When Lu3CP (space group Cmcm) is calculated with r²SCAN+SOC, the formation energy is -1.0 eV per atom.
When Fr3RbCu4 (space group Pmmm) is calculated with r²SCAN+rVV10+SOC, the formation energy is 0.6 eV per atom.
When monoclinic Co5NiSi6 (space group C2/m) is calculated with r²SCAN (remark: doubtful: it includes the strain energy of another functional's geometry), the formation energy is -0.3 eV per atom.
When rhombohedral In4BPSb4 (space group R3m) is calculated with r²SCAN, the formation energy is 0.2 eV per atom.
We ran PET-OMAD-S (machine-learned potential) on AlAsS2 (space group P2/c) and found that its formation energy is -0.6 eV per atom.
When monoclinic Hf2NbS5Te (space group Cm) is calculated with RPA@r²SCAN, the formation energy is -1.4 eV per atom.
We ran LDA on trigonal VTi3S4Te4 (space group P3m1) (remark: doubtful: it includes the strain energy of another functional's geometry) and found that its formation energy is -1.0 eV per atom.
When trigonal Ir2Pt7 (space group P-31m) is calculated with MS-PBEl (remark: doubtful: it includes the strain energy of another functional's geometry), the formation energy is 0.0 eV per atom.
We ran PET-OMat-S (machine-learned potential) on monoclinic PbSi7C2 (space group Cm) and found that its formation energy is 0.3 eV per atom.
We ran GGA-PBEsol on tetragonal Mo4NbN4 (space group I4/m) and found that its formation energy is -0.6 eV per atom.
We ran LAK on rhombohedral ScHf3Co8 (space group R3m) (remark: doubtful: it includes the strain energy of another functional's geometry) and found that its formation energy is 0.1 eV per atom.
We ran PET-MAD-S 1.6 (machine-learned potential) on Cd5Hg3Se6Te2 (space group R3m) and found that its formation energy is -0.5 eV per atom.
When monoclinic PbGeBr4 (space group P2/m) is calculated with HSE06 (remark: doubtful: it includes the strain energy of another functional's geometry), the formation energy is -0.8 eV per atom.
We ran GGA-PBEsol on cubic MgTi3N (space group Pm-3m) and found that its formation energy is -0.8 eV per atom.
We ran SevenNet-0 (machine-learned potential) on orthorhombic In2Se (space group Pnnm) and found that its formation energy is -0.3 eV per atom.
When MoTe2 (space group P63mc) is calculated with LDA (remark: doubtful: it includes the strain energy of another functional's geometry), the formation energy is -0.1 eV per atom. Measurements on MoTe2 (P21/m) find a formation enthalpy of -84 kJ/mol, or -0.2902 eV/atom (powder, 298.15 K, quoted from O'Hare and Hope).
We ran r²SCAN on tetragonal TiMoCu4Ag2 (space group P-4m2) and found that its formation energy is 0.4 eV per atom.
When YGaPbSi (space group P4/mmm) is calculated with LDA (remark: doubtful: it includes the strain energy of another functional's geometry), the formation energy is -0.4 eV per atom.
When cubic Rh7Zn (space group Fm-3m) is calculated with MS-PBEl, the formation energy is -0.1 eV per atom.
When TaNb5W4Mo2 (space group I4mm) is calculated with PET-OMat-S (machine-learned potential), the formation energy is -0.1 eV per atom.
When hexagonal SrPtSb (space group P6_3/mmc) is calculated with OFR2, the formation energy is -1.0 eV per atom.
When orthorhombic Pb2Al2O5 (space group Immm) is calculated with GGA-PBEsol, the formation energy is -1.8 eV per atom.
When tetragonal MoW7 (space group P4/mmm) is calculated with RPA@r²SCAN, the formation energy is 0.0 eV per atom.
When tetragonal V5In4 (space group I4/mmm) is calculated with optB88-vdW (remark: doubtful: it includes the strain energy of another functional's geometry), the formation energy is 0.3 eV per atom.
When orthorhombic In4B3P7 (space group Imm2) is calculated with r²SCAN+rVV10 (remark: doubtful: it includes the strain energy of another functional's geometry), the formation energy is -0.1 eV per atom.
We ran SCAN on orthorhombic In6AsSb5 (space group Pmm2) (remark: doubtful: it includes the strain energy of another functional's geometry) and found that its formation energy is -0.2 eV per atom.
When Ni5MgAs (space group P4/mmm) is calculated with LAK (remark: doubtful: it includes the strain energy of another functional's geometry), the formation energy is -0.1 eV per atom.
We ran HSE06 on monoclinic La2TaNbO8 (space group P2) and found that its formation energy is -3.4 eV per atom.
When tetragonal FePdPt2Ni4 (space group P-4m2) is calculated with PET-OMat-S (machine-learned potential), the formation energy is -0.1 eV per atom.
We ran GAM on tetragonal AgInGeSe4 (space group I-4) and found that its formation energy is -0.3 eV per atom.
We ran GGA-PBEsol on orthorhombic Cd2SSe (space group Cccm) (remark: doubtful: it relaxed to a cell whose proportions differ from the given one's by over 8%) and found that its formation energy is -0.5 eV per atom.
We ran PET-OMat-S (machine-learned potential) on monoclinic Ti3Nb2C4 (space group C2/m) and found that its formation energy is -0.8 eV per atom.